Calculations on a sheet of SnBiSbTe4 (R3m) (1 layer) with r2SCAN meta-GGA yield a calculated direct band gap of 0.954 eV.
With rev-vdW-DF2, we obtain for a sheet of Sn3SSe5 (Cm) (1-layer slab) a calculated direct band gap of 0.793 eV. Experimentally, bulk Sn3SSe5 (alloy, P-3m1) has an optical gap of 1.41 eV (300 K, piezoreflectance).